Q: What does SevenNet-0 (machine-learned potential) give for YHf2N3 (P-3m1) (remark: without LO-TO splitting)?
A: The top zone-centre optical mode is 425 cm-1.

Q: What does PET-MAD-S 1.6 (machine-learned potential) give for rhombohedral ScBS3 (R-3c) (remark: without LO-TO splitting)?
A: The top zone-centre optical mode is 816 cm-1.

Q: What does PBEsol give for tetragonal ordered Hf0.5Zr0.5O2 (I-4m2) (+0.75% biaxial strain parallel to (001)) (remark: without LO-TO splitting)?
A: The top zone-centre optical mode is 619 cm-1.

Q: What does HSE06 give for TaPt (Pmma) (+2% uniaxial strain along [001], other dimensions held) (remark: without LO-TO splitting)?
A: The top zone-centre optical mode is 176 cm-1.

Task: estimate the PET-OMAD-S (machine-learned potential) result for Sc2ZrN (Immm) (remark: without LO-TO splitting).
Answer: top zone-centre optical mode 528 cm-1

Q: What does rVV10 give for trigonal SnTaZrSe6 (P3m1) (remark: without LO-TO splitting)?
A: The top zone-centre optical mode is 253 cm-1.

Task: estimate the r2SCAN result for InSbO2 (R-3m) (remark: without LO-TO splitting).
Answer: top zone-centre optical mode 526 cm-1

Q: What does PBEsol give for LiLu2NbO6 (R3) (on the lattice of LiSc2NbO6) (remark: without LO-TO splitting)?
A: The top zone-centre optical mode is 745 cm-1.

Task: estimate the rVV10 result for triclinic SeTe2 (P1) (under biaxial strain of +1% in the (001) plane, other dimensions fixed) (remark: without LO-TO splitting).
Answer: top zone-centre optical mode 155 cm-1

Task: estimate the r2SCAN result for rhombohedral PbGa2BaO6 (R-3) (remark: without LO-TO splitting).
Answer: top zone-centre optical mode 562 cm-1

Q: What does SevenNet-l3i5 (machine-learned potential) give for trigonal ZnLiRbTe2 (P3m1) (remark: without LO-TO splitting)?
A: The top zone-centre optical mode is 297 cm-1.

Q: What does r2SCAN+D3(BJ) give for monoclinic VB2F8 (C2/m) (remark: without LO-TO splitting)?
A: The top zone-centre optical mode is 1237 cm-1.

Task: estimate the HSE06 result for tetragonal Ba4Ge3O10 (I4/mmm) (remark: without LO-TO splitting).
Answer: top zone-centre optical mode 623 cm-1

Q: What does optB88-vdW give for monoclinic PdSe2 (P21/c) (under biaxial strain of +2% in the (001) plane, other dimensions fixed) (remark: without LO-TO splitting)?
A: The top zone-centre optical mode is 230 cm-1.
In experiments on unstrained PdSe2 (orthorhombic puckered pentagonal layered, Pbca), the highest zone-centre phonon is 271.5 cm⁻¹ (300 K, Raman).

Q: What does rVV10 give for monoclinic HfSe2Br2 (C2/m) (remark: without LO-TO splitting)?
A: The top zone-centre optical mode is 289 cm-1.

Task: estimate the AM05 result for tetragonal In2LaO4I (P4/mmm) (remark: without LO-TO splitting).
Answer: top zone-centre optical mode 507 cm-1

Q: What does PBEsol give for KInS2 (R-3m) (remark: without LO-TO splitting)?
A: The top zone-centre optical mode is 281 cm-1.

Task: estimate the r2SCAN result for chalcopyrite CdGeP2 (-1% axial strain in the [001] direction) (remark: without LO-TO splitting).
Answer: top zone-centre optical mode 385 cm-1

Q: What does r2SCAN give for trigonal Cu2YLaS4 (P-3m1) (remark: without LO-TO splitting)?
A: The top zone-centre optical mode is 434 cm-1.

Q: What does PBEsol give for hexagonal ordered Ba0.5Ca0.5As (P-6m2) (+2% axial strain in the [1-100] direction) (remark: without LO-TO splitting)?
A: The top zone-centre optical mode is 221 cm-1.

Q: What does Stillinger-Weber (force field) give for trigonal Zn3Hg2CdSe6 (P3m1) (remark: without LO-TO splitting)?
A: The top zone-centre optical mode is 323 cm-1.

Q: What does HSE06 give for GdGa3O6 (R3) (+1.2% uniaxial strain along [0001]) (remark: without LO-TO splitting)?
A: The top zone-centre optical mode is 693 cm-1.

Q: What does r2SCAN+D4 give for delafossite CuAlO2 (R-3m) (-0.8% uniaxial strain along [11-20]) (remark: without LO-TO splitting)?
A: The top zone-centre optical mode is 782 cm-1.
Experiment gives unstrained CuAlO2 (delafossite 3R, R-3m) a highest zone-centre phonon of 773 cm⁻¹ (powder, 300 K, Raman spectroscopy).

Q: What does rVV10 give for monoclinic TiHf2S6 (C2/m) (remark: without LO-TO splitting)?
A: The top zone-centre optical mode is 332 cm-1.

Q: What does HSE06+D3(BJ) give for triclinic Sc2Cl2I3Br (P1) (remark: without LO-TO splitting)?
A: The top zone-centre optical mode is 320 cm-1.

Q: What does r2SCAN give for rhombohedral Pb4SSe2Te (R3m) (-1.5% biaxial strain parallel to (11-20)) (remark: without LO-TO splitting)?
A: The top zone-centre optical mode is 203 cm-1.

Task: estimate the r2SCAN result for monoclinic AuAg2Rb3Cl6 (C2/m) (remark: without LO-TO splitting).
Answer: top zone-centre optical mode 337 cm-1

Q: What does EAM (force field) give for tetragonal Al5CuTa2 (P4/mmm) (remark: without LO-TO splitting)?
A: The top zone-centre optical mode is 311 cm-1.

Q: What does LDA give for trigonal SnPb2STe2 (P3m1) (-0.8% biaxial strain parallel to (0001)) (remark: without LO-TO splitting)?
A: The top zone-centre optical mode is 182 cm-1.

Q: What does PBEsol give for trigonal Ti2Si3C5 (P3m1) (remark: without LO-TO splitting)?
A: The top zone-centre optical mode is 830 cm-1.

Task: estimate the PBEsol result for InGa3Sb2As2 (R3m) (remark: without LO-TO splitting).
Answer: top zone-centre optical mode 251 cm-1

Task: estimate the HSE12 result for orthorhombic GaPt2Ca2 (Immm) (remark: without LO-TO splitting).
Answer: top zone-centre optical mode 225 cm-1